First-principles data

YFe3 (R-3m) by vdW-DF-cx → net magnetic moment μ 1.19 Bohr magnetons per atom [measured: saturation moment per atom 1.31 μB]
BaTi3O6 (P4/mmm) by PBE+U → net magnetic moment μ 0.20 Bohr magnetons per atom
Fe14CoNi (Cmmm), +2% biaxial strain parallel to (001), zero out-of-plane strain by GGA-PBEsol → net magnetic moment μ 2.28 Bohr magnetons per atom
Gd2BiO2 (I4/mmm) by LAK → net magnetic moment μ 2.80 Bohr magnetons per atom
CoPd (P-6m2), -0.75% axial strain in the [0001] direction by GGA-PBEsol → net magnetic moment μ 1.12 Bohr magnetons per atom [measured: unstrained CoPd (Fm-3m): saturation moment per atom 1.16 μB (extrapolated to 0 K and infinite field, magnetic induction)]
TaReSe4 (P-6m2) by GGA-PBE → net magnetic moment μ 0.07 Bohr magnetons per atom
Fe2Co2PtNi7 (Pmm2), under biaxial strain of +3% in the (001) plane by GGA-PBE → net magnetic moment μ 1.13 Bohr magnetons per atom
BaCoSO (Cmcm) by RPBE → net magnetic moment μ 0.75 Bohr magnetons per atom